| crystal | symmetry | system | functional | remark | result | expt. |
|---|---|---|---|---|---|---|
| cubic zirconium mononitride | - | - | PBE | - | formation energy -1.74 eV/atom | formation enthalpy = -365.3 kJ/mol (298 K, NIST-JANAF thermochemical tables) |
| NaLaSn2O6 | Fm-3m | at 5 GPa | r²SCAN | doubtful | hole mass (harmonic mean over directions) 1.177 m_e | - |
| ordered Mg0.75Zn0.25O | Cmmm | - | revPBE+D3 | doubtful: it includes the strain energy of another functional's geometry | energy relative to the C2/m structure 0.90 meV/atom | - |
| Ga3Al3Sb2N4 | Cm | - | PET-OMat-S (machine-learned potential) | - | lowest optical phonon at the zone centre (negative if imaginary) 94.01 cm⁻¹ | - |
| HfSnGe2O8 | I-4 | - | rSCAN | - | calculated smallest direct gap 2.660 eV | - |
| MnNiGaSn | F-43m | - | PET-OMat-S (machine-learned potential) | - | formation energy 0.13 eV/atom | - |
| Zn7Cu3 | C2 | on the lattice of Au7Cu3 | revPBE | - | density of states within about 0.2 eV of the Fermi level 0.317 states/eV per atom | - |
| HfZr3Se8 | P-4m2 | at 1.5 GPa | PBE0@PBE | doubtful: the step to a band edge, which was taken from another method's bands, may not hold here | calculated band gap 1.69 eV | - |
| cubic spinel cadmium indate | - | - | PBEsol | - | calculated smallest direct gap 1.031 eV | - |
| Fe3Sn | Fm-3m | spins ferromagnetic | PBE | - | volume 13.6 Å³/atom | Fe3Sn (P63/mmc): volume = 13.98 Å³/atom (diffraction) |
| w-BN | P63mc | - | HSE06 | - | calculated band gap 6.64 eV | BN (P63/mmc): optical gap = 5.96 eV (luminescence excitation) |
| hafnium diselenide (HfSe2) | P21/c | - | PBE+D3(BJ) | - | volume 22.3 Å³/atom | - |
| Sr2HfZrO6 | P4/mmm | - | HSE06@PBE | - | calculated smallest direct gap 5.454 eV | - |
| ordered In0.5Ga0.5P | Pmn21 | -1.5% (001) biaxial strain | r²SCAN | - | volume 22.5 Å³/atom | - |
| Na4Cl3Br | I4/mmm | +1.5% biaxial strain in the (100) plane | HSE06@PBE | - | calculated smallest direct gap 5.823 eV | - |
| LaAl3C3 | P63/mmc | at 9 GPa | BLYP | - | density of states within about 0.4 eV of the Fermi level 0.182 states/eV per atom | - |